Computed values

Sc3Au2Al2Zn2 (space group Cm) was studied in BLYP (remark: doubtful: it includes the strain energy of another functional's geometry), where its energy relative to the composition-weighted average of Sc3Au2Zn4 and Sc3Au2Al4 in their C2/m forms equals -13.77 meV/atom. Within r2SCAN+rVV10, the point defect V_S (q = 0) in Pd2 S1 Se1 Te2 (space group P21, no. 4) (24 atoms per supercell) is found to have a theoretical energy separation between the highest filled and lowest empty states of 0.175 eV. Fe1 Si1 Ti1 (space group P-62m, no. 189) was studied in HSE06 hybrid DFT, where its DOS within ~0.4 eV of E_F equals 0.382 states/eV per atom, its spin polarization near the Fermi level equals -32.23 % and its largest single-site spin moment (m_max) equals 2.563 μB. Within HISS, the (010) facet of Nb1 O4 Sc1 (space group C2/c, no. 15) (film 10.5 angstroms in thickness) (remark: doubtful: it includes the strain energy of another functional's geometry) is found to have a γ_surf of 1.11 J m⁻². Within HISS, the (10-11) facet of As2 O6 Ra1 (space group P-31m, no. 162) (film 13.9 angstroms in thickness) is found to have an ionisation energy of 8.33 eV. Br2 Cl3 Cs2 In1 (space group Fmm2, no. 42) was studied in r2SCAN meta-GGA, where its θ_D^el equals 111.3 K. The (11-20) surface of Ba2RhNi (space group R3m) (4.2 Å film) was studied in DFT (PBEsol), where its DOS within ~0.2 eV of E_F equals 1.073 states/eV per atom, its spin polarization near the Fermi level equals -42.88 % and its largest single-site spin moment (m_max) equals 0.409 μB. The point defect V_Cu (q = 0) (6-fold site) in Cu7 O12 Y1 (space group Im-3, no. 204) (40 atoms per supercell) was studied in HSE12, where its DOS within ~0.4 eV of E_F equals 0.133 states/eV per atom. NiAuSn6 (space group C2/m) was studied in AM05 (remark: doubtful), where its DOS within ~0.4 eV of E_F equals 0.472 states/eV per atom. The point defect Mn_Fe in C1 Fe2 Sn2 Y2 (space group C2/m, no. 12) (site fraction 1/8) was studied in DFT (PBEsol), where its a equals 11.06 Å, its unit cell dimension b equals 4.063 Å, its lattice parameter c equals 7.088 Å, its mean separation between the doped site and its nearest neighbour (NN) equals 1.762 Å and its change in cell volume per atom equals 0.249 %. Pd4 Si3 Y2 Zn1 (space group P-4m2, no. 115) was studied in r2SCAN meta-GGA, where its a equals 4.158 Å and its lattice parameter c equals 10.01 Å. Within PET-OMat-S (machine-learned potential), the point defect Ni_Hf in Th3P4-type Hf3N4 (site fraction 1/12) is found to have a substitution energy of 6.86 eV. Within DFT (PBEsol), Mo3 Nb1 (space group Fm-3m, no. 225) is found to have a cell volume per atom of 15.8 Å^3/atom. Within PET-OMat-S (machine-learned potential), Zr2Ti3VN8 (space group Cm) is found to have a cell volume per atom of 10.4 Å^3/atom. Within r2SCAN meta-GGA, Ca2Cu2AsSb (space group P-6m2) is found to have an a of 4.305 Å, a lattice parameter c of 8.093 Å, a calculated density of 5.164 g cm⁻³, a mean nearest-neighbour distance of 2.708 Å and a minimum atomic pair distance r_min of 2.485 Å. Within DFT-LDA, the (100) facet of Pd1 Sc2 Si2 (space group P4/mbm, no. 127) (film 12.6 angstroms in thickness) (remark: doubtful: it includes the strain energy of another functional's geometry) is found to have a γ_surf of 1.97 J m⁻². The (10-10) surface of BaLa2Co (space group P-3m1) (10.5 Å film) was studied in AM05, where its electron work function equals 1.18 eV. Se4 Sn3 (space group C2/m, no. 12) was studied in r2SCAN+D3(BJ)-ATM, where its DOS within ~0.2 eV of E_F equals 0.369 states/eV per atom. B2 RuAl (space group Pm-3m) was studied in r2SCAN+SOC, where its DOS within ~0.4 eV of E_F equals 0.733 states/eV per atom. Within DFT (PBEsol), the (110) facet of Au1 Cu1 (space group I41/amd, no. 141) (film 12.0 angstroms in thickness) is found to have a DOS within ~0.2 eV of E_F of 0.288 states/eV per atom. Within r2SCAN meta-GGA, Ni2 Sn1 U2 (space group P4/mbm, no. 127) is found to have a cell volume per atom of 18.5 Å^3/atom. VMo3Ru12 (space group Imm2) was studied in PET-OMAD-S (machine-learned potential), where its polycrystalline shear wave velocity equals 3.399 km s⁻¹ and its θ_D^el equals 473.2 K. Within r2SCAN meta-GGA, a neutral Ni-on-Te antisite in Ni5InTe (space group P4/mmm) (28-atom cell) is found to have a DOS within ~0.4 eV of E_F of 0.805 states/eV per atom, a spin polarization near the Fermi level of -18.07 %, a net spin magnetization integrated over the cell of 1.694 μB and a largest single-site spin moment (m_max) of 0.763 μB. The (11-20) facet of Ba1 La1 Te2 (space group R-3m, no. 166) (film 9.3 angstroms in thickness) was studied in r2SCAN meta-GGA, where its mean nearest-neighbour distance equals 3.234 Å, its separation of the film's two opposite outermost atomic planes equals 7.284 Å and its minimum atomic pair distance r_min equals 3.109 Å. Within r2SCAN meta-GGA, the (110) facet of Mg1 Ti2 Zr3 (space group P4/mmm, no. 123) (film 4.3 angstroms in thickness) is found to have an electron work function of 3.67 eV. Within HSE12, Pt1 Rh2 Sc3 (space group P4/mmm, no. 123) is found to have a theoretical band gap of 0.00 eV. Mg2Zn2CdO5 (space group Imm2) was studied in HSEsol, where its theoretical band gap equals 2.71 eV. Co1 Ir4 (space group I4/m, no. 87) was studied in SevenNet-l3i5 (machine-learned potential), where its bulk modulus K equals 313 GPa. The point defect Be_Li (site 2 of 2) in hexagonal LiO (site fraction 1/16) was studied in DFT-LDA, where its theoretical largest energy gap near the Fermi level equals 1.828 eV and its theoretical energy separation between the highest filled and lowest empty states equals 0.308 eV. Experimentally, undoped LiO (P63/mmc) has an optical gap of 3.0 eV (powder, 295 K, UV/Vis diffuse reflectance). A two-dimensional crystal of I6 Li2 Te1 (space group R-3, no. 148) (1-layer-thick film) was studied in rVV10, where its electron affinity (EA) equals 4.53 eV. The (100) surface of RbSrSb (space group P4/nmm) (14.0 Å film) was studied in LAK, where its ionisation energy equals 3.37 eV. Ge3 Mn4 Sc4 Si1 (space group Pm, no. 6) was studied in MACE-MPA-0 (machine-learned potential) (remark: not the ground state), where its polycrystalline shear wave velocity equals 3.162 km s⁻¹ and its θ_D^el equals 410.1 K.